{"formula": "Fe2O3", "sg": "C2/m", "case": "wavelength: 206", "xc": "HSE06 with independent particles", "linear absorption coefficient at a wavelength of 206 nm from HSE06 hybrid-functional bands [per μm]": 79.43, "ε∞ (HSE06-IPA)": 4.64, "HSE06 Abbe number": 15.0, "expt.": "Fe2O3 (R-3c): electronic permittivity 7 (single crystal, in the basal plane, infrared reflectivity)"}